Compound, Space group, System, Method, Remark, Result, measured
BiAsSe2Te, -, "nanosheet, -1% biaxial strain in its plane", PET-OMAD-S (machine-learned potential), -, strain energy 1.201 meV atom⁻¹; avg. in-plane σ2D (tension > 0) -0.699 N/m, -
V4PdAs, P4/mcc, -, GGA-PBE, -, atomic volume 14.5 Å³ per atom, -
wurtzite MgSe, P63mc, +3.6% shear strain between [0001] and [11-20], GGA-PBEsol, -, electron effective mass 0.19 m_e, -
cubic perovskite cesium cadmium fluoride, No. 221, +3% biaxial strain in the (111) plane, DFT-LDA, -, electron effective mass 0.38 m_e, -
Be2MgZn2O5, No. 8, +3% biaxial strain in the (001) plane, CHGNet 0.3.0 (machine-learned potential), -, "strain energy 7.207 meV atom⁻¹; average in-plane normal stress (+ tensile, − compressive) 3.798 GPa", -
NiCuAl2, No. 65, -, EAM (force field), -, atomic volume 16.5 Å³ per atom, -
NaKMnF4, No. 107, -, CHGNet 0.3.0+D3(BJ) (machine-learned potential), -, atomic volume 15.9 Å³ per atom, -
hexagonal diamond Sn, P63/mmc, -1% biaxial strain in the (11-20) plane, GGA-PBEsol, without LO-TO splitting, ω_max(Γ) 191 cm^-1, "unstrained Sn (beta-Sn, body-centred tetragonal, I41/amd): highest zone-centre phonon = 125.1 cm⁻¹ (300 K, Raman scattering)"